DFT results

Task: estimate the DFT-PBEsol result for a (100) slab of zirconium silicon sulfide in P4/nmm (film thickness 12.4 Å).
Answer: calculated electronic band gap 0.00 eV
Experiment gives bulk ZrSiS (tetragonal layered, P4/nmm) a band gap of 0 eV (metallic, no gap).

Task: estimate the HSE03 result for an atomically thin sheet of antimony telluride in Pnma (number of layers: 2).
Answer: calculated electronic band gap 0.74 eV
As measured, bulk Sb2Te3 (R-3m) has a band gap of 0.3 eV (300 K).

Task: estimate the HSE06+D4 result for a (110) slab of CaISbSr in P4/mmm (film thickness 16.5 Å).
Answer: calculated electronic band gap 0.76 eV

Task: estimate the DFT-PBE result for a (11-20) slab of CGeSi2 in P3m1 (film thickness 3.5 Å).
Answer: calculated electronic band gap 0.16 eV